Simulation summary

According to r²SCAN, Mg4InGaNb2N8 (space group Pm) has a low-frequency dielectric constant of 10.7.
According to r²SCAN, Ga2AlBP4 (space group R3m) has an E_form of -0.38 eV atom⁻¹.
According to r²SCAN, Cu2GeS2Se (space group Imm2) ((001) biaxial strain, ε = +1%) (remark: without LO-TO splitting) has a highest-frequency Γ mode without LO–TO splitting of 379 cm^-1.
According to r²SCAN, La2Ni3Ge (space group P-6m2) ((0001) biaxial strain, ε = -0.5%) has a density of electronic states g(E) within roughly 0.2 eV on either side of the Fermi level of 0.660 states/eV per atom, an energy relative to the unstrained structure of 0.539 meV per atom and an average in-plane normal stress (+ tensile, − compressive) of -0.909 GPa.
According to HSE12, MgBeSi2P4 (space group I-4) (remark: doubtful: the cell and its end members may not have kept one structure) has a ΔH_mix relative to MgSiP2 (I-42d) and BeSiP2 (I-42d) of 56.28 meV per atom.
According to r²SCAN, SrAl2P2 (space group R-3m) has an atomic volume of 22.8 Å³/atom.
According to GGA-PBEsol, Y6C3Se2S (space group C2/m) has an atomic volume of 19.1 Å³/atom.
At the Stillinger-Weber (force field) level, HgCd2SSe2 (space group P3m1) shows an atomic volume of 26.9 Å³/atom.
At the GGA-PBEsol level, CuInSn (space group P63mc) (constrained to the AuInSn lattice) shows a room-temperature resistivity of 22.8 μΩ·cm.
At the GGA-PBEsol level, ScHfB4 (space group Immm) shows a room-temperature resistivity of 6.4 μΩ·cm.
According to SevenNet-l3i5 (machine-learned potential), MgScCu4 (space group F-43m) (uniaxial strain ∥ [111]: +2%) has an energy relative to the unstrained structure of 2.066 meV per atom and a uniaxial stress σ (positive in tension) of 2.247 GPa.
At the HSE level, SrZn5 (space group F-43m) shows a density of electronic states g(E) within roughly 0.2 eV on either side of the Fermi level of 0.381 states/eV per atom.
According to r2SCAN+rVV10, SrMgZn2Ge2 (space group P-3m1) (-1.6% biaxial strain in the (0001) plane) has an atomic volume of 20.1 Å³/atom.
At the GGA-PBEsol level, Rh4PtAl5 (space group P4/mmm) shows an E_form of -1.05 eV atom⁻¹.
According to PET-OMat-S (machine-learned potential), LiTiRhPb (space group F-43m) (uniaxial strain ∥ [001]: -0.5%) has an atomic volume of 16.4 Å³/atom.
At the HSE level, ordered Ge0.375Si0.625 (space group I-42m) shows a lattice parameter a of 5.522 Å, a c of 11.04 Å, a theoretical density of 3.533 g/cc, a mean NN distance of 2.376 Å and a Ge–neighbour distance averaged over the 4 closest atoms of 2.402 Å.
According to GGA-PBEsol, Rb2SBr6 (space group Fm-3m) (remark: doubtful) has a directional harmonic mean hole mass ⟨1/m_h*⟩⁻¹ of 0.973 m₀.
At the r²SCAN level, LiAlSe2 (space group I-42d) shows a low-frequency dielectric constant of 6.9.
According to MACE-MPA-0 (machine-learned potential), In2Ga2AsP2Sb (space group P2) ((100) biaxial strain, ε = -2%) (remark: without LO-TO splitting) has a highest-frequency Γ mode without LO–TO splitting of 312 cm^-1.
At the MEAM (force field) level, Rh (space group P63/mmc) shows an E − E_fcc of 16.63 meV per atom.
According to QSGW, LaPtAsO6 (space group P312) (constrained to the LaPtSbO6 lattice) has a calculated E_g of 4.93 eV.
According to PET-MAD-S 1.6 (machine-learned potential), Zn4SSeTe2 (space group P-42m) (remark: without LO-TO splitting) has a highest-frequency Γ mode without LO–TO splitting of 266 cm^-1.
According to HSE06+D3(BJ), Hf2SnS3Se3 (space group P3m1) has a calculated lowest direct band-gap energy E_dir of 1.953 eV.
According to HISS, In5P3As2 (space group C2) has a calculated lowest direct band-gap energy E_dir of 1.433 eV. As measured, In5P3As2 (alloy, F-43m) has a band gap of 0.93 eV (film, 4 K, photoluminescence).
At the rVV10 level, SrGe2I6 (space group C2/m) shows a minimum optical phonon frequency ω_min at the Γ point (imaginary modes negative) of 24.70 cm^-1.
According to PBEsol+DMFT, kotulskite (PdTe) (space group P63/mmc) (uniaxial strain ∥ [0001]: -1.5%) has a long-time d-shell moment in the paramagnet (maximum over sites) of 0.031 Bohr magnetons, a maximum short-time (τ = 0) d-shell moment of 0.744 Bohr magnetons and a quasiparticle mass enhancement 1/Z of 1.030.
According to r2SCAN+D3(BJ), AsO2 (space group Im-3m) (remark: without LO-TO splitting) has a highest-frequency Γ mode without LO–TO splitting of 650 cm^-1.
At the vdW-DF3-opt1 level, PdCd (space group Pmma) shows a density of electronic states g(E) within roughly 0.4 eV on either side of the Fermi level of 0.326 states/eV per atom.
According to DFT-LDA, AgSn (space group P21/m) (remark: without LO-TO splitting) has a highest-frequency Γ mode without LO–TO splitting of 169 cm^-1.
According to MACE-MPA-0 (machine-learned potential), InGa2AlO6 (space group R-3) (remark: without LO-TO splitting) has a highest-frequency Γ mode without LO–TO splitting of 659 cm^-1.
According to r2SCAN-L, RhNiCu2 (space group Pmm2) has a net magnetic moment μ of 0.30 μB per atom.
At the r2SCAN+D3(BJ)-ATM level, Na2CdSnSe4 (space group I-4) (on the lattice of Na2CdSnS4) shows a mean electronic dielectric constant ε_∞ of 4.960, a static refractive index n(0) averaged over directions of 2.227 and a birefringence Δn (n_e − n_o) of 0.033.